Pd₅Ni in R32, no. 155, (101̄0) surface, 6.7 Å slab by HSE06 -> calculated VBM–CBM gap 0.00 eV
Ti₃MoRh₂ in P3̄m1, no. 164, (101̄0) surface, 3.8 Å slab by PBEsol -> calculated VBM–CBM gap 0.00 eV
LaNiO₆I in P312, no. 149, (112̄0) surface, 5.2 Å slab by HSE06 -> calculated VBM–CBM gap 2.02 eV
Pd₃Ag₄ in Immm, no. 71, (100) surface, 7.0 Å slab by r2SCAN -> calculated VBM–CBM gap 0.00 eV
Hf₂TiO₆ in P4₂/mnm, no. 136 by GW (G0W0@r2SCAN) -> calculated VBM–CBM gap 4.52 eV
Lu₂AlGaC₂ in Pm, no. 6 by SG4 -> calculated VBM–CBM gap 0.00 eV
Tl3Sb2AsTe6 in C2/m by SOGGA -> calculated VBM–CBM gap 0.00 eV
BiSbSeTe2 in R-3m, sheet, 1 layer by PBEsol+D3 -> calculated VBM–CBM gap 0.67 eV
InBi₂Se₄ in R3̄m, no. 166 by r2SCAN+D4+SOC -> calculated VBM–CBM gap 0.00 eV
Ca₃RhCu in Pmmn, no. 59, (001) surface, 19.4 Å slab by GAM -> calculated VBM–CBM gap 0.00 eV
half-Heusler LiZnAs in F-43m, (110) surface, 8.3 Å film by r2SCAN+D3(BJ) -> calculated VBM–CBM gap 1.40 eV [experiment: bulk LiZnAs (F-43m): band gap = 1.51 eV (300 K, optical absorption edge)]
AgAuSnTiTe4 in C2 by M06-SX -> calculated VBM–CBM gap 0.71 eV
InAl₄PSb₄ in I4̄, no. 82, (100) surface, 4.8 Å slab by WC -> calculated VBM–CBM gap 0.00 eV
ZnSnBi2 in I-42d, (110) surface, 4.6 Å film by HSE06 -> calculated VBM–CBM gap 0.73 eV
LaCrCl5F in I4mm by RS-DDH -> calculated VBM–CBM gap 4.36 eV
Pt₄Ag₂Se₅S in Cm, no. 8 by GW (G0W0@HSE06) -> calculated VBM–CBM gap 0.40 eV
RhAsTe, (001) slab, ≈12 Å thick, As → Sb substitution at the outermost As sites by HISS -> calculated VBM–CBM gap 0.80 eV
cristobalite-type germanium dioxide in P4₁2₁2, no. 92, (001) surface, 9.0 Å slab by r2SCAN+D3(BJ) -> calculated VBM–CBM gap 2.77 eV [experiment: bulk GeO2 (rutile, P42/mnm): band gap = 4.68 eV (10 K, optical absorption)]
CsBiSTe in R3m, no. 160, (112̄0) surface, 8.7 Å slab by PBEsol -> calculated VBM–CBM gap 1.60 eV
CaMg3Cu3 in P63/m by HSE06 -> calculated VBM–CBM gap 0.00 eV
Hf₂NbCN₂ in I4mm, no. 107, (110) surface, 11.2 Å slab by HSEsol -> calculated VBM–CBM gap 0.00 eV
Rb2PdBr4Cl2 in I4/mmm, (101) surface, 17.6 Å film by LDA -> calculated VBM–CBM gap 0.67 eV
BaPt in P6₃/mmc, no. 194 by PBEsol -> calculated VBM–CBM gap 0.00 eV
CaLaCuGa in F4̄3m, no. 216 by LDA -> calculated VBM–CBM gap 0.00 eV